Formula; Space group; Case; Method; Remark; Result; experiment
CsLiSnTe2; C2/m; -; r2SCAN+rVV10; -; "energy above hull 72 meV/atom; cohesive energy 3.01 eV/atom; density 4.37 g/cm³; formation energy with spin-orbit coupling -0.832 eV/atom"; -
La2ScAu4Al3; P-4m2; -; r2SCAN meta-GGA; -; volume 21.7 Å³/atom; -
Al3Hf3N; Fd-3m; -; r2SCAN meta-GGA; metallic, and in good metals electrons carry most of the heat; "bulk over shear modulus 1.52; longitudinal sound speed 5.52 km/s; transverse sound speed 3.27 km/s; mean sound speed 3.62 km/s; Debye temperature 429 K; minimum lattice thermal conductivity 1.1 W/(m K)"; -
Ga2Ir2Ca; I4/mmm; -; r2SCAN meta-GGA; -; "width of hyperbolic range 0.00 eV; mean interband ε2 from 800 to 2500 nm 29"; -
CoGe2F6; C2/c; -; r2SCAN+U; -; magnetisation 0.26 T; -
CrLi3Na3Br8; C2/m; -; r2SCAN+U+rVV10; -; calculated least direct gap 1.24 eV; -
InCuY2; P4/mmm; -; r2SCAN meta-GGA; -; formation energy -0.42 eV/atom; -
K4Ge2O[B4O8(OH)]2; C2/c; -; r2SCAN meta-GGA; -; "mean Bader charge (K) 0.89 e; mean Bader charge (Ge) 2.51 e; mean Bader charge (H) 0.63 e; mean Bader charge (B) 2.42 e; mean Bader charge (O) -1.54 e"; -
Ga2TlRbCl8; R-3; -; r2SCAN+rVV10; -; "hole mass (in the ab plane) 7.8 m_e; hole mass (along c) 8.8 m_e"; -
PdAgCs2F6; Fm-3m; -; r2SCAN meta-GGA; -; "wavelength (dip in reflectance) 660 nm; reflectance (dip in reflectance) 5 %"; -
Al3CuTi2; R-3m; -; r2SCAN meta-GGA; -; "Curie temperature 239 K; mean field temperature 396 K; Curie Weiss temperature 396 K; magnon bandwidth 362 meV"; -
InCo2MnN; P4/mmm; -; r2SCAN meta-GGA; -; "shear modulus 84.2 GPa; Young's modulus 218 GPa; Poisson ratio 0.30; density 8.49 g/cm³; hydrostatic bulk modulus 178 GPa; universal anisotropy index 0.49"; -
FePdCu; C2/m; -; r2SCAN meta-GGA; -; "mean Bader basin volume (Fe) 11.2 Å³; mean Bader basin volume (Pd) 15.9 Å³; mean Bader basin volume (Cu) 11.8 Å³"; -
Sn2Pd4Mg; R-3m; -; r2SCAN meta-GGA; -; "plasma frequency 6.42 eV; rms Fermi velocity 7.92 ×10⁵ m/s; resistivity times mean free path 9.97 ×10⁻¹⁶ Ω m²; lowest plasma frequency 5.75 eV; highest plasma frequency 6.73 eV; resistivity times mean free path along best axis 9.33 ×10⁻¹⁶ Ω m²"; -
Zr5Al3C; P63/mcm; -; r2SCAN meta-GGA; -; volume 18.7 Å³/atom; -
MoMnSr2O6; I4/m; -; r2SCAN+U; -; "elastic constant (C11) 277 GPa; elastic constant (C12) 96.1 GPa; elastic constant (C13) 105 GPa; elastic constant (C33) 233 GPa; elastic constant (C44) 54.6 GPa; elastic constant (C66) 89.8 GPa"; -
Pt2Rh2NiCo4; C2/m; -; r2SCAN meta-GGA; -; volume 12.8 Å³/atom; -
SnAu2Y; Fm-3m; -; r2SCAN meta-GGA; -; volume 21.4 Å³/atom; -
ScCa2SrSe4; P2/m; -; r2SCAN+rVV10; -; "mean Bader basin volume (Sr) 17.9 Å³; mean Bader basin volume (Ca) 13.8 Å³; mean Bader basin volume (Sc) 12.6 Å³; mean Bader basin volume (Se) 35.8 Å³"; -
FeNb2B2; Cmmm; recoil-free γ-ray resonance absorption by iron-57; r2SCAN meta-GGA; -; "isomer shift against α-iron (Fe) -0.02 mm/s; quadrupole splitting (Fe) 0.02 mm/s; field gradient Vzz (Fe) 0.113 ×10²¹ V/m²; field gradient's asymmetry (Fe) 0.48; spin moment in atomic sphere (Fe) 2.44 μB"; -
Sr2InGe; P21/m; -; r2SCAN meta-GGA; -; "colour CIELAB (L*) 73; colour CIELAB (a*) 1; colour CIELAB (b*) -1; colour CIELAB (C*) 2"; -
BiHfCa; P4/nmm; -; r2SCAN+rVV10; -; "reflectance (450 nm) 42 %; reflectance (550 nm) 32 %; reflectance (633 nm) 50 %; reflectance (650 nm) 51 %"; -
In2Au7AgSb2; C2/m; -; r2SCAN meta-GGA; -; "colour CIELAB (L*) 91; colour CIELAB (a*) -1; colour CIELAB (b*) 6; colour CIELAB (C*) 6"; -
Ga2AgMg5; Pbam; -; r2SCAN meta-GGA; -; "width of hyperbolic range 0.00 eV; mean interband ε2 from 800 to 2500 nm 63"; -
PtRhBa2Ge; P4/nmm; -; r2SCAN meta-GGA; -; states at Fermi level with spin-orbit coupling 0.37 per eV per atom; -
TaCo3Ga2; P4/mmm; -; r2SCAN meta-GGA; -; magnetic moment 0.00 μB/atom; -
Pt7Sc4Si2; Pbam; -; r2SCAN meta-GGA; -; states at the Fermi level 0.38 per eV per atom; -
C8H15NO6; P21; -; r2SCAN+rVV10; -; "field gradient Vzz (N) -6.86 ×10²¹ V/m²; field gradient's asymmetry (N) 0.36; quadrupole coupling size (N) 3.39 MHz; highest NQR line (N) 2.85 MHz"; -
Er2O2S; P-3m1; -; r2SCAN meta-GGA; -; "elastic constant (C11) 232 GPa; elastic constant (C12) 100 GPa; elastic constant (C13) 84.4 GPa; elastic constant (C33) 228 GPa; elastic constant (C44) 89.0 GPa; elastic constant (C14) 6.4 GPa"; -
NbRb2Cl5F; I4mm; -; r2SCAN+rVV10 shifted to the HSE06 gap; -; "refractive index at long wavelengths 1.75; electronic permittivity 3.07; refractive index at 589 nm 1.80; birefringence at long wavelengths 0.017; birefringence at 589 nm 0.022; onset of direct absorption at 1 per μm 3.11 eV"; -
VLi3O4; Pmn21; -; HSE06 hybrid DFT; -; "calculated least direct gap 5.81 eV; calculated band gap with spin-orbit coupling 5.74 eV"; optical gap = 3.87 eV (single crystal, UV-visible transmission edge)
Th2Cu; I4/mcm; -; r2SCAN meta-GGA; -; "nearest neighbours (Cu–Cu) 2.85 Å; nearest neighbours (Th–Cu) 3.10 Å"; -